First-principles data

| Compound | Space group | Functional | Result | experimental value |
|---|---|---|---|---|
| SrRh2Sn2 | No. 129 | r2SCAN | permittivity at 633 nm (ε1) -5.7; permittivity at 633 nm (ε2) 12 | - |
| BiAsN | No. 12 | r²SCAN+rVV10 | mean Bader basin volume (Bi) 28.7 Å³; mean Bader basin volume (As) 32.2 Å³; mean Bader basin volume (N) 19.2 Å³ | - |
| BaRhAg2In4 | No. 166 | r2SCAN | wavelength (dip in reflectance) 480 nm; reflectance (dip in reflectance) 44 % | - |
| Fr4ZnAs2 | No. 166 | r²SCAN with spin–orbit coupling | r2SCAN gap with the coupling 0.63 eV | - |
| Y2InB2 | Cmmm | r2SCAN | width of hyperbolic range 0.00 eV; mean interband ε2 from 800 to 2500 nm 25 | - |
| C8H14N4O | P-1 | r²SCAN+rVV10 | field gradient Vzz (O) -12.7 ×10²¹ V/m²; field gradient's asymmetry (O) 0.59; quadrupole coupling size (O) 7.88 MHz; highest NQR line (O) 2.23 MHz | - |
| Ti6C3O2N | C2/m | r2SCAN | calculated band gap 0.00 eV | - |
| NiSb2O6 | No. 136 | r²SCAN+U | quadrupole coupling size (Sb) 59.0 MHz; highest NQR line (Sb) 17.6 MHz | - |
| C6H9ClN2O2 | C2/c | r²SCAN+rVV10 | volume 8.8 Å³/atom | volume = 9.23 Å³/atom (220 K, diffraction) |
| C24H32N10NiO10 | P-1 | r²SCAN+rVV10 | calculated least direct gap 2.60 eV | - |
| Y5Pt6 | Cmmm | r2SCAN | mean interband ε2 from 800 to 2500 nm 28 | - |
| ScPd2Au2 | C2/m | r2SCAN | mean interband ε2 from 800 to 2500 nm 31 | - |
| YMg5Rh | Cmcm | r2SCAN | formation energy -0.29 eV/atom | - |
| Ba2In4GaSn3 | No. 115 | r2SCAN | calculated band gap with spin-orbit coupling 0.00 eV | - |
| Na2MgSi5O12 | No. 13 | r2SCAN | electron mass (along b) 0.46 m_e; electron mass (across that direction) 0.45 m_e | - |
| C7H8N2 | No. 82 | r²SCAN+rVV10 | mean electron effective mass 6.80 m_e | - |